First-principles data

TlAg3MnSe4 (space group P-43m) by r2SCAN+rVV10 => total magnetic moment per atom 0.33 μ_B/atom
SnV2O6 (space group C2/m) by r2SCAN => total magnetic moment per atom 0.22 μ_B/atom
NaZn3(CO3)4 (space group R32) by r2SCAN => total magnetic moment per atom 0.05 μ_B/atom
Zr2Co2Si (space group Cmmm) by r2SCAN => total magnetic moment per atom 0.00 μ_B/atom
Sr2Cu2US5 (space group C2/m) by r2SCAN => total magnetic moment per atom 0.20 μ_B/atom
U2Ni12P7 (space group P-6) by r2SCAN => total magnetic moment per atom 0.00 μ_B/atom
KCePo2 (space group R-3m) by r2SCAN+rVV10 => total magnetic moment per atom 0.00 μ_B/atom
Ni4Pd2O9 (space group P-3c1) by r2SCAN+U => total magnetic moment per atom 0.40 μ_B/atom
Ti10Sn6Sb (space group P-31m) by r2SCAN => total magnetic moment per atom 0.00 μ_B/atom
NaMnScF6 (space group P4_2nm) by r2SCAN+U => total magnetic moment per atom 0.56 μ_B/atom
Fe4NiIr5 (space group C2/m) by r2SCAN => total magnetic moment per atom 0.00 μ_B/atom
Ce8FeS17 (space group C2/m) by r2SCAN => total magnetic moment per atom 0.00 μ_B/atom
CoGa2GeO6 (space group C2/c) by r2SCAN+U => total magnetic moment per atom 0.00 μ_B/atom
Mg2VCo5B2 (space group P4/mbm) by r2SCAN => total magnetic moment per atom 0.01 μ_B/atom
Fe2Pd9Ag (space group P4/mmm) by r2SCAN => total magnetic moment per atom 0.80 μ_B/atom
KCu2PdBr8 (space group P-1) by r2SCAN+rVV10 => total magnetic moment per atom 0.00 μ_B/atom
SrY12Co6 (space group Im-3) by r2SCAN => total magnetic moment per atom 0.08 μ_B/atom
CsNpVCl6 (space group P312) by r2SCAN+U+rVV10 => total magnetic moment per atom 0.00 μ_B/atom
LaCoIrP2 (space group I-4m2) by r2SCAN => total magnetic moment per atom 0.00 μ_B/atom
Tl5USe5 (space group C2/m) by r2SCAN+rVV10 => total magnetic moment per atom 0.00 μ_B/atom
MnCoGa2 (space group P4/mmm) by r2SCAN => total magnetic moment per atom 0.65 μ_B/atom [observed: MnCoGa2 (Fm-3m): saturation moment per atom = 0.335 μB (5 K, magnetometry)]
PdV2S5 (space group C2/m) by r2SCAN => total magnetic moment per atom 0.00 μ_B/atom
Rb2KAgF6 (space group I4/m) by r2SCAN => total magnetic moment per atom 0.00 μ_B/atom
BaNpNbO6 (space group P-31c) by r2SCAN => total magnetic moment per atom 0.22 μ_B/atom
Ba3GdFe2O9 (space group P3m1) by r2SCAN+U => total magnetic moment per atom 0.53 μ_B/atom
Sc4RuIn (space group C2/c) by r2SCAN => total magnetic moment per atom 0.15 μ_B/atom
Sr7YbIr2O12 (space group R32) by r2SCAN => total magnetic moment per atom 0.09 μ_B/atom
Ti2FeGa2 (space group I4_1/amd) by r2SCAN => total magnetic moment per atom 0.01 μ_B/atom
BiCu2F8 (space group I222) by r2SCAN+U => total magnetic moment per atom 0.10 μ_B/atom
SrNpO2(SeO3)2 (space group P-1) by r2SCAN+U => total magnetic moment per atom 0.00 μ_B/atom
NpNiSn (space group Pnma) by r2SCAN => total magnetic moment per atom 0.00 μ_B/atom
MgAl2(PO4)3 (space group Cc) by r2SCAN => total magnetic moment per atom 0.06 μ_B/atom